BaZrS$_3$ (space group P6$_3$/mmc), lattice parameters set to BaZrSe$_3$ values | PBE | calculated direct gap E$_g$,dir 0.312 eV [experiment: unstrained BaZrS3 (Pnma): band gap 1.88 eV (powder, diffuse reflectance)]
In$_4$Ga$_4$S$_3$Se$_5$ (space group P3m1), under +6.75% shear between [1$\bar{1}$00] and [0001] | r²SCAN+D3(BJ) (remark: doubtful: the cell's symmetry or starting geometry may have kept it from a lower structure) | hole effective mass (harmonic mean over directions) 0.335 mₑ
V4N (space group Pm-3m) | SevenNet-0 (machine-learned potential) | polycrystalline shear modulus in the Voigt-Reuss-Hill approximation 60.23 GPa | Young's modulus E in the Hill approximation 170.1 GPa | elastic stiffness c11 433.6 GPa | elastic stiffness c12 267.4 GPa | elastic stiffness c44 48.45 GPa
HfTiTaN$_3$ (space group P$\bar{3}$m1), biaxial ε$_∥$ = +1.5%, (0001) plane | LDA | calculated bandgap 0.00 eV
FeCoPtNi (space group Pmm2) | PET-OMat-S (machine-learned potential) | E$_{form}$ -0.08 eV per atom
ScCu$_2$InO$_4$ (space group C2/m), biaxial ε$_∥$ = -1%, (001) plane | LDA (remark: doubtful) | hole effective mass (harmonic mean over directions) 2.950 mₑ
GaBNP (space group P$\bar{6}$m2), biaxial ε$_∥$ = +0.5%, (0001) plane | LDA | calculated direct gap E$_g$,dir 0.752 eV
InAl$_2$Sb$_3$ (space group I$\bar{4}$m2) | LDA | B$_0$ 53 GPa
LaRh$_3$Ga$_2$ (space group P6/mmm), biaxial ε$_∥$ = +2%, (0001) plane | MACE-MPA-0 (machine-learned potential) | cell volume per atom 18.3 Å3/atom
ScBi$_2$FeO$_6$ (space group R3), +1.2% strain applied along the [0001] axis | PBEsol+U | total magnetic moment per atom 0.50 μB/atom
Zn$_2$PBr, atomically thin sheet, uniaxial strain ε$_{xx}$ = -0.75%, x ∥ shortest lattice vector | PBEsol+D3 (remark: doubtful) | ionization energy 4.32 eV
B$_5$P$_3$As$_2$ (space group R3m), +3% axial strain along [0001] at fixed cross-section | HSE06 | calculated direct gap E$_g$,dir 3.494 eV
MnSe (space group P6$_3$/mmc) | HSEsol | calculated direct gap E$_g$,dir 2.319 eV | maximum spin magnetic moment on a single atom 4.325 μB [experiment: MnSe (F-43m): band gap 3.4 eV (film)]
MgZnO$_2$ (space group R3m), at 2 GPa | PBEsol | min. optical phonon freq. at Γ (imag. as negative) 113.9 cm^-1 | mean clamped-ion dielectric constant 3.843
MgZn$_5$O$_6$ (space group Cm), biaxial ε$_∥$ = -0.75%, (001) plane | PBEsol | electron effective mass m* 0.20 mₑ
RhCo (space group R-3m), at 1.5 GPa | rSCAN | total magnetic moment per atom 1.36 μB/atom
Ba2AlTaO6 (space group Fm-3m) | SevenNet-l3i5 (machine-learned potential) | E$_{form}$ -2.99 eV per atom
WCu (space group Pm-3m) | rev-vdW-DF2 | density of states N(E) averaged over approximately E$_F$ ± 0.2 eV 1.105 states/eV per atom | mean Fermi speed 4.046 10⁵ m/s
B$_5$P$_4$Sb (space group Imm2) | r²SCAN | calculated direct gap E$_g$,dir 0.708 eV
Cs$_2$PbSnCl$_6$ (space group P4/m) | PBEsol | hole effective mass (harmonic mean over directions) 0.169 mₑ
Ga5Al3N8 (space group Cm) | PBE0@PBE | calculated direct gap E$_g$,dir 4.643 eV
Ag$_3$Au$_5$ (space group I4/mmm) | PBE | E$_{form}$ -0.05 eV per atom
SnGe4SeTe4 (space group R3m), -1.2% biaxial strain in the (0001) plane | rVV10 | cell volume per atom 29.0 Å3/atom
B2 HfCo (space group Pm$\bar{3}$m) | r²SCAN | density of states N(E) averaged over approximately E$_F$ ± 0.2 eV 0.390 states/eV per atom | mean Fermi speed 5.714 10⁵ m/s | degree of spin polarisation around E$_F$ 63.55 % | maximum spin magnetic moment on a single atom 1.418 μB
PtGeSeTe (space group P4/mmm) | SCAN (remark: doubtful: it includes the strain energy of another functional's geometry) | E$_{form}$ -0.15 eV per atom
MnZnPd$_2$ (space group Pmmm), lattice parameters set to MnCoPd$_2$ values | PBE | calculated bandgap 0.00 eV
Sc2HfO5 (space group Cmc21), -2.4% uniaxial strain along [100] | PBEsol | E$_{strain}$ 5.068 meV atom⁻¹ | σ (uniaxial, tension positive) -4.909 GPa
HfSnO$_4$ (space group Cmmm), +1% axial strain along [001] at fixed cross-section | PET-OMat-S (machine-learned potential) (remark: without LO-TO splitting) | highest optical phonon frequency at Γ 726 cm^-1
PbSnSeTe (space group R3m), biaxial ε$_∥$ = -1.2%, (0001) plane | LDA | E$_{strain}$ 1.993 meV atom⁻¹ | mean in-plane normal stress in the tension-positive convention -0.978 GPa
Ca$_2$AlTaO$_6$ (space group I4/m), at 16 GPa | HSE06@PBE | calculated direct gap E$_g$,dir 6.244 eV
ZrSiC$_2$ (space group P6$_3$mc) | PBE | hole effective mass (harmonic mean over directions) 0.219 mₑ
zinc-blende SiGe (space group F-43m) | HSEsol | calculated bandgap 1.11 eV [experiment: Si0.5Ge0.5 (alloy, amorphous): optical gap 1.43 eV (film, hydrogenated a-Si,Ge:H, about 50 at.% Ge, magnetron sputtered, Tauc plot)]